Calculated properties

AgPS3 (C2/m), (110) facet, 11.3 Å slab | HSE06@PBE | IP: 6.53 eV
Al4CuRu (I422), (100) facet, 11.9 Å slab | MACE-MPA-0 (machine-learned potential) | specific surface energy: 1.59 J/m2
TiBiAlRuO6 (R3) | GGA-PBE | cell volume per atom: 11.4 Å³/atom
In2Al2AsPSb2 (Pm) | PBE0 (remark: doubtful: it includes the strain energy of another functional's geometry) | ΔH_mix relative to InAlAsSb (R3m) and InAlPSb (R3m): 1.579 meV atom⁻¹
GaSc2N3 (P-3m1), Ga-site Cd (Cd_Ga), 1 out of 4 | PBE+D2 (remark: doubtful: it includes the strain energy of another functional's geometry) | ΔE_sub: 2.80 eV
face-centered cubic Rh | GGA-PBEsol | lattice parameter a: 3.783 Å | calculated density: 12.62 g/cm^3 | avg. NN distance rNN: 2.675 Å | shortest nearest-neighbor distance: 2.675 Å [experiment: a = 3.804 Å (cF4), density 12.43 g/cm³ (initial density of shock-compression samples)]
PtSnS2Se2 (P3m1), neutral Se vacancy defect (Vac_Se) (next to 3 Sn), 24-atom simulation cell, with respect to the elemental phases | r2SCAN+D3(BJ) | defect formation energy: 1.54 eV
VTiO4 (P-42_1m), (100) facet, 6.8 Å slab | GGA-PBEsol | E_vac − EF: 5.41 eV
YScAl2O6 (R3) | LDA | calculated density: 4.606 g/cm^3 | avg. NN distance rNN: 1.950 Å | lattice parameter a: 5.142 Å | c-axis length: 13.41 Å | mean separation ⟨d⟩ between aluminum and its 6 closest neighbors: 1.938 Å | mean separation ⟨d⟩ between scandium and its 6 closest neighbors: 2.063 Å
CdZn5S6 (P3m1), P substituting for S (site 2 of 6), 1 in 18 | GGA-PBEsol | ΔE_sub: 2.25 eV
ordered Ga0.8Al0.2As (Cm), (010) facet, 8.0 Å slab | r²SCAN | E_vac − E_CBM: 4.02 eV
AlLiBr4 (Cmmm) | GGA-PBEsol | cell volume per atom: 25.1 Å³/atom
SnZnO3 (C2/m), (001) facet, 5.9 Å slab | MACE-MPA-0 (machine-learned potential) | specific surface energy: 0.66 J/m2
orthorhombic PtSi, (010) facet, 5.4 Å slab | GGA-PBEsol | E_vac − EF: 4.88 eV [experiment: PtSi (Pnma): work function 4.97 eV]
TiLuN2 (P4/mmm) | GGA-PBE | DOS within ~0.2 eV of EF: 0.304 states/eV per atom | average band velocity magnitude at EF: 6.103 10⁵ m/s
RuPd2NiGe2 (P-4m2), neutral Ge vacancy, 24-atom cell | GGA-PBE | DOS within ~0.4 eV of EF: 0.705 states/eV per atom
ordered Ga0.5Al0.5N, (100)-cut slab, ~10 Å thick ({11-20} of the parent hexagonal lattice) | PBE+D3 | IP: 5.85 eV
B1 MgO | LDA | cell volume per atom: 9.1 Å³/atom [experiment: volume 9.35 Å³/atom (300 K, diffraction)]
ordered Ge0.1Si0.9 (Cm) | SCAN | calculated largest gap near EF: 0.768 eV | calculated occupied-unoccupied gap: 0.768 eV
CoB (Pnma), (001) facet, 3.9 Å slab | LDA | E_vac − EF: 5.47 eV
Al3PAsSb (P3m1), P-site Si (Si_P), 1 out of 4 | r²SCAN | calculated largest gap near EF: 0.795 eV | calculated occupied-unoccupied gap: 0.000 eV
In2NCl (Pmn2_1) | PBE+D3(BJ) | me*: 0.33 mₑ
GeSiN2O, (100)-cut slab, ~10 Å thick, indexed on the ordered crystal's axes, outermost N replaced by Sb | GGA-PBEsol | IP: 4.53 eV
ordered GeAs0.5P0.5 (Cm) | MACE-MPA-0+D3(BJ) (machine-learned potential) | B0: 51 GPa